We ran HSE on Nb₁₁Os in Immm (at 12 GPa) and found that its DOS near EF (about ±0.4 eV) is 0.848 states/eV per atom. We ran HSE on SnPbGe₄S₂Te₄ in Cm (-1.5% biaxial strain in the (001) plane) and found that its computed lowest direct bandgap is 0.877 eV, its E_strained − E_unstrained is 2.024 meV atom⁻¹ and its mean in-plane normal stress in the tension-positive convention is -0.779 GPa. We ran vdW-DF3-opt1 on Cs₃Au₂I in Immm and found that its mean atomic volume is 48 Å³/atom. We ran GGA-PBEsol on In4AlP2N3 in Imm2 and found that its mean atomic volume is 18 Å³/atom. We ran SOGGA on In₂Al₂PAs₃ in P3m1 (remark: without LO-TO splitting) and found that its highest-frequency Γ mode without LO–TO splitting is 422 cm⁻¹. When gallium (Ga) in R-3m is calculated with GGA-PBEsol, the mean atomic volume is 22 Å³/atom. When Ga (Cmcm) is measured, the volume is 18.63 Å³/atom (220 K, diffraction). We ran GGA-PBEsol on Al₂SnSe in I-42d (remark: without LO-TO splitting) and found that its highest-frequency Γ mode without LO–TO splitting is 336 cm⁻¹. We ran HSE on CdSnF6 in P312 (remark: doubtful: it includes the strain energy of another functional's geometry) and found that its enthalpy of formation is -2.5 eV/atom. We ran HSE on MgPtSi in F-43m and found that its B0 is 121 GPa. We ran r2SCAN0 on SrNbNO₂ in I4cm (+1% uniaxial strain along [110]) and found that its mean atomic volume is 13 Å³/atom. We ran MACE-MPA-0+D3(BJ) (machine-learned potential) on RbNa₂SbO₄ in I-42m (+3% biaxial strain in the (001) plane, other dimensions held) and found that its E_strained − E_unstrained is 10.41 meV atom⁻¹ and its mean in-plane normal stress in the tension-positive convention is 2.993 GPa. We ran PET-MAD-S 1.6 (machine-learned potential) on Sr5TeSe4 in I4/mmm (at 1 GPa) and found that its mean atomic volume is 31 Å³/atom. We ran GGA-PBEsol on Sc₃Ga in I4/mmm and found that its DOS near EF (about ±0.2 eV) is 1.212 states/eV per atom, its ⟨vF⟩ is 1.805 10⁵ m/s, its Drude ħω_p (rms average over x, y and z) is 2.729 eV, its c-axis Drude plasma frequency is 3.239 eV, its ρ0λ averaged over transport directions is 17.00 10⁻¹⁶ Ω m² and its ab-plane ρ × λ is 21.11 10⁻¹⁶ Ω m². We ran r²SCAN on Nb₄CoIr₃ in I4/mmm and found that its DOS near EF (about ±0.4 eV) is 0.869 states/eV per atom, its maximum zone-centre vibrational frequency of the computational cell is 254.7 cm⁻¹ and its ΔH_mix relative to NbIr (P4/mmm) and NbCo (P4/mmm) is 11.81 meV atom⁻¹. We ran PET-OMat-S (machine-learned potential) on YBaCuFeO₅ in P4mm (+2% uniaxial strain along [001]) (remark: not the ground state; without LO-TO splitting) and found that its highest-frequency Γ mode without LO–TO splitting is 600 cm⁻¹. Experiment gives unstrained YBaCuFeO5 (alloy, P4/mmm) a highest zone-centre phonon of 675 cm⁻¹ (300 K, Raman). We ran HSE06+D3(BJ) on NbS₂F₂ in P-1 (at 2 GPa) (remark: without LO-TO splitting) and found that its highest-frequency Γ mode without LO–TO splitting is 619 cm⁻¹. When Ga₅AlP₄As₂ in P3m1 is calculated with GGA-PBEsol, the computed lowest direct bandgap is 0.881 eV. We ran GGA-PBEsol on NaAuBaTeSe in P2 and found that its enthalpy of formation is -1.1 eV/atom. We ran r²SCAN on BeO in P42/mnm (+0.5% uniaxial strain along [001]) and found that its a is 4.607 Å, its lattice parameter c is 2.699 Å, its ρ is 2.901 g/cc, its average nearest-neighbor distance is 1.618 Å, its shortest Be–neighbor distance in the first coordination shell is 1.618 Å and its d_max from Be to its first coordination shell is 1.674 Å. Measurements on unstrained BeO (β, P42/mnm) find a = 4.75, c = 2.74 Å (high-temperature phase, prepared at 2100 C, X-ray diffraction). Measurements on unstrained BeO (β, tetragonal, P42/mnm) find a density of 2.69 g/cm³ (theoretical density, high-temperature phase). We ran SevenNet-l3i5 (machine-learned potential) on Zn₅Cu₄ in I4/mmm (remark: doubtful: it relaxed to a cell whose proportions differ from the given one's by over 8%) and found that its frequency of the lowest Γ-point optical mode (negative values denote imaginary frequencies) is 99.45 cm⁻¹. When SrLu2S2H4 in I4/mmm (+0.5% uniaxial strain along [100]) is calculated with GGA-PBEsol (remark: without LO-TO splitting), the highest-frequency Γ mode without LO–TO splitting is 1097 cm⁻¹. We ran HSE on Sc₄AsP₂Te in Cmmm and found that its enthalpy of formation is -1.6 eV/atom. When Mg2CdO3 in Immm is calculated with r²SCAN, the mean atomic volume is 11 Å³/atom. When Cd5S4Te in P3m1 (on the lattice of Hg5S4Te) is calculated with HSE, the computed VBM–CBM gap is 0.6 eV. As measured, CdS0.8Te0.2 (alloy, wurtzite, P63mc) has an optical gap of 2.0 eV (film, direct allowed transition, optical transmission).